CaFeC, (100) film, about 12 Å thick (on the ordered crystal's own axes), with Cd for the outermost Ca by PBEsol+DMFT → calculated band gap 0.0 eV
Ba2SbH (space group P4/nmm) by hybrid DFT (HSE06) → calculated band gap 1.2 eV
Sn2CdMgO6 (space group R3) by DFT (PBEsol) → calculated band gap 1.7 eV
B2 RuV (space group Pm-3m), (1 1 0) surface plane, 4.2-Å-thick slab by hybrid DFT (HSE06) → calculated band gap 0.0 eV [experiment: bulk RuV (CsCl type, Pm-3m): band gap 0 eV (a metal, no gap)]
elemental ruthenium (space group R-3m), (0001) surface plane, 10.7-Å-thick slab by hybrid DFT (HSE06) → calculated band gap 0.0 eV [experiment: bulk Ru (phase not stated): band gap 0 eV (a metal, no gap)]
vanadium oxymonochloride (space group Pmmn), atomically thin sheet, 2 layers thick by r2SCAN+rVV10 → calculated band gap 0.2 eV [experiment: bulk VOCl (orthorhombic layered oxyhalide (FeOCl type), Pmmn): band gap 2.0 eV (optical absorption)]
SnZrS2Te2 (space group C2/m) by BEEF-vdW → calculated band gap 0.0 eV
MgCd2Zn3O6 (space group P31m) by hybrid DFT (HSE06) → calculated band gap 2.3 eV
TiLaGe (space group P4/nmm), (1 0 0) surface plane, 6.2-Å-thick slab by DFT (r2SCAN) → calculated band gap 0.0 eV
VMg5O6 (space group C2/m), (0 1 0) surface plane, 9.0-Å-thick slab by hybrid DFT (HSE06) → calculated band gap 0.0 eV
SnMn3 (space group P63/mmc) by hybrid DFT (HSE06) → calculated band gap 0.0 eV
Sn3CuNi3 (space group Cm) by DFT (r2SCAN) → calculated band gap 0.0 eV